First-principles data

| compound | symmetry | case | theory | net spin moment [μ_B/atom] | measured |
|---|---|---|---|---|---|
| CoCuPd | No. 44 | - | PBEsol+SOC | 0.70 | - |
| Co2TeY2 | No. 187 | - | r²SCAN | 0.49 | - |
| GaNi2Pd | No. 123 | ε_biax = -1.6% in the (110) plane | MS-PBEl | 0.24 | - |
| paramontroseite VO2 | Pnma | +1.8% shear strain between [001] and [100] | r²SCAN | 0.33 | - |
| Fe4Ir | No. 87 | - | GAM | 2.47 | - |
| MgPt2Ni | Cmmm | +6.75% shear strain between [010] and [100] | r2SCAN+rVV10 | 0.27 | - |
| O4TiV | No. 30 | - | MVS | 0.17 | - |
| VFeCoGe | F-43m | - | r2SCAN-L | 0.50 | VFeCoGe (alloy, Im-3m): saturation moment per atom 0.4481 μB (100 K, magnetization isotherm to 3 T) |